Simulation summary

1. GaAlPAs (Pmm2), -1% equibiaxial strain in (001): GW (G₀W₀@r²SCAN) calculated band gap E_g 1.88 eV
2. Sr₃WO₆ (Fm3̄m), under 3 GPa pressure: DFT-r2SCAN calculated band gap E_g 3.27 eV
3. SrCaIrAuIn₄ (P1), -1% equibiaxial strain in (001): DFT-HSE06 calculated band gap E_g 0.00 eV
4. KTaO₃ (Pm3̄m): DD-RSH-CAM calculated band gap E_g 4.26 eV; vs experiment: band gap = 3.5 eV (powder, diffuse reflectance)
5. YRu2Cd3 (P6/mmm), at 20 GPa: HISS calculated band gap E_g 0.00 eV
6. Cd₂SSe (R3m): DFT-HSE06 calculated band gap E_g 0.63 eV
7. In₂Ga₂BAs₅ (I4̄m2): DFT-HSE06 calculated band gap E_g 0.63 eV
8. SnCd₂ZnSe₄ (P1): DFT-PBEsol calculated band gap E_g 0.65 eV
9. Ti₄CrC₂N₃ (R3m): DFT-HSE06 calculated band gap E_g 0.00 eV
10. BeNaAgSiSe4 (I-4), I-4 order with 100% unlike pairs: DFT-HSE06 calculated band gap E_g 2.69 eV
11. C₆H₈N₁₀O₁₀ (P1̄), +1% equibiaxial strain in (001): DD-PBE0 calculated band gap E_g 5.09 eV
12. Cs₃RbK₂As₂ (P3m1), in the Cs₃RbK₂Sb₂ lattice: PBEsol+D3(BJ) calculated band gap E_g 0.00 eV